DFT results

Within HSE06 hybrid DFT, beta-MnS (F-43m) is found to have a theoretical least direct gap of 3.39 eV.
wurtzite GaAs (P63mc) was studied in r2SCAN meta-GGA, where its theoretical least direct gap equals 0.97 eV. When GaAs (zincblende, F-43m) is measured, the band gap is 1.4 eV.
Within HSE06 hybrid DFT, Cd2In2Se5 (R3m) is found to have a theoretical least direct gap of 0.55 eV.
Within HSE06 hybrid DFT, Ba7V4O17 (R-3m) is found to have a theoretical least direct gap of 4.67 eV.
Within HSE06 hybrid DFT, ZnAu2O4 (Fddd) is found to have a theoretical least direct gap of 2.62 eV and a theoretical band gap with spin-orbit coupling of 2.57 eV.
Within HSE06 hybrid DFT, MgZn2O3 (P63mc) is found to have a theoretical least direct gap of 3.12 eV, a density of 4.72 g/cm³ and an energy above competing phases of 28 meV/atom. When MgZn2O3 (alloy, P63mc) is measured, the band gap is 3.99 eV (film, optical transmission).
Be13C5N2 (I-4m2) was studied in HSE06 hybrid DFT, where its theoretical least direct gap equals 2.36 eV.
Within HSE06 hybrid DFT, Na2ScSbSe4 (R-3m) is found to have a theoretical least direct gap of 1.84 eV.
MgBeTe2 (Pca21) was studied in HSE06 hybrid DFT, where its theoretical least direct gap equals 3.10 eV and its theoretical band gap with spin-orbit coupling equals 2.82 eV.
Within HSE06 hybrid DFT, ZnBe3Te4 (P63mc) is found to have a theoretical least direct gap of 2.50 eV.
YSnF7 (P21) was studied in HSE06 hybrid DFT, where its theoretical least direct gap equals 7.49 eV.
Within HSE06 hybrid DFT, Tl3Y5O12 (Pba2) is found to have a theoretical least direct gap of 2.54 eV, a density of 7.01 g/cm³ and an energy above competing phases of 19 meV/atom.